{"compound": "iron silicide (Fe₂Si)", "space_group": "P-3m1", "system": "+1.6% [0001] uniaxial strain", "method": "GGA-PBEsol", "volume [Å³/atom]": 10.5}
{"compound": "GaB2P3", "space_group": "Imm2", "method": "HSE", "volume [Å³/atom]": 14.1}
{"compound": "scandium silicide (Sc₃Si)", "space_group": "Pm-3m", "method": "PET-MAD-S 1.6 (machine-learned potential)", "volume [Å³/atom]": 19.9}
{"compound": "sodium copper selenide (NaCuSe)", "space_group": "P6₃/mmc", "method": "r²SCAN", "volume [Å³/atom]": 20.0, "measured": "NaCuSe (P4/nmm): volume 19.11 Å³/atom (diffraction)"}
{"compound": "LiZr₂Mo intermetallic", "space_group": "P4/mmm", "method": "TM", "remark": "doubtful: it relaxed to a cell whose proportions differ from the given one's by over 8%", "volume [Å³/atom]": 19.0}
{"compound": "CuRh₅Al₉ intermetallic", "space_group": "R3", "system": "at a pressure of 3 GPa", "method": "MACE-MPA-0 (machine-learned potential)", "volume [Å³/atom]": 15.3}
{"compound": "GaIn₂BSb₄", "space_group": "I-42m", "method": "PET-OMAD-S (machine-learned potential)", "volume [Å³/atom]": 28.2}
{"compound": "MgHgS2", "space_group": "Cm", "system": "-1% biaxial strain in the (001) plane", "method": "HSE", "volume [Å³/atom]": 24.1}
{"compound": "ZnCdBa₂O₂S₂", "space_group": "P3m1", "method": "rVV10", "volume [Å³/atom]": 23.2}
{"compound": "sodium lutetium cobalt oxide (NaLuCo₄O₈)", "space_group": "F-43m", "method": "r²SCAN", "volume [Å³/atom]": 10.3}
{"compound": "SC16 GaAs", "method": "GGA-PBEsol", "volume [Å³/atom]": 20.8, "measured": "GaAs (F-43m): volume 22.59 Å³/atom (diffraction)"}
{"compound": "Ta5S8", "space_group": "C2/m", "system": "at 1.5 GPa", "method": "r²SCAN+D3(BJ)", "volume [Å³/atom]": 17.5}
{"compound": "Ba3Pb2Nb4O15", "space_group": "P3m1", "method": "r²SCAN", "volume [Å³/atom]": 14.1}
{"compound": "SnFeLaBaO₆", "space_group": "Pc", "method": "GGA-PBEsol", "remark": "not the ground state", "volume [Å³/atom]": 13.1}
{"compound": "SnPb₄STe₄", "space_group": "I4mm", "method": "PET-OMat-S (machine-learned potential)", "volume [Å³/atom]": 33.7}
{"compound": "PtNi3S6", "space_group": "R-3", "system": "R-3 order with 50% unlike pairs", "method": "PET-OMat-S (machine-learned potential)", "volume [Å³/atom]": 15.7}
{"compound": "Y₄In₃BN₈", "space_group": "P3m1", "method": "GGA-PBEsol", "volume [Å³/atom]": 15.7}
{"compound": "Mn₃Pd₃Pt₂Ni₂ intermetallic", "space_group": "P4mm", "method": "r²SCAN", "volume [Å³/atom]": 14.0}
{"compound": "SrAuO2", "space_group": "C2/m", "system": "-1.5% uniaxial strain along [010]", "method": "r²SCAN", "volume [Å³/atom]": 15.8}
{"compound": "Zr₂Pt₃Pd₃ intermetallic", "space_group": "Pmmm", "method": "SevenNet-l3i5 (machine-learned potential)", "volume [Å³/atom]": 16.6}
{"compound": "Cd₆Zn₄SeSTe₈", "space_group": "P1", "system": "biaxially strained by -1% in the (001) plane", "method": "Stillinger-Weber (force field)", "volume [Å³/atom]": 29.7}
{"compound": "Zn5HgSSe5", "space_group": "R3", "method": "r²SCAN", "volume [Å³/atom]": 23.2}
{"compound": "magnesium copper zinc oxide (MgCuZn₂O₄)", "space_group": "I-42m", "system": "at a pressure of 6 GPa", "method": "r²SCAN", "volume [Å³/atom]": 11.3}
{"compound": "L10 PtCo", "system": "biaxially strained by +4.5% in the (001) plane", "method": "MACE-MPA-0 (machine-learned potential)", "volume [Å³/atom]": 14.0, "measured": "unstrained PtCo (P4/mmm): volume 13.34 Å³/atom (diffraction)"}
{"compound": "C7H6FN3O4S2", "space_group": "P1", "method": "HSE06+D3", "volume [Å³/atom]": 11.1}
{"compound": "Zn₂Mg₂Se₃Te", "space_group": "C2", "method": "PET-OMAD-S (machine-learned potential)", "volume [Å³/atom]": 25.7}
{"compound": "AuLuBaS₂Te", "space_group": "Cmcm", "method": "r²SCAN", "volume [Å³/atom]": 27.7}
{"compound": "Sr4TiRuO8", "space_group": "Cmmm", "method": "GGA-PBEsol", "volume [Å³/atom]": 13.5}
{"compound": "lead tin hafnium oxide (Pb₂SnHf₃O₉)", "space_group": "Cmmm", "method": "LDA", "volume [Å³/atom]": 13.5}
{"compound": "Sr₃CaAu₆Ag₂ intermetallic", "space_group": "F222", "system": "at a pressure of 1 GPa", "method": "GGA-PBEsol", "volume [Å³/atom]": 23.7}
{"compound": "tantalum oxide (Ta₂O₅)", "space_group": "C2/m", "system": "biaxially strained by -2.25% in the (010) plane", "method": "r²SCAN", "volume [Å³/atom]": 17.0, "measured": "unstrained Ta2O5 (Pmmm): volume 12.73 Å³/atom (diffraction)"}
{"compound": "MnCo₂Zn intermetallic", "space_group": "Fm-3m", "method": "r²SCAN", "volume [Å³/atom]": 11.8}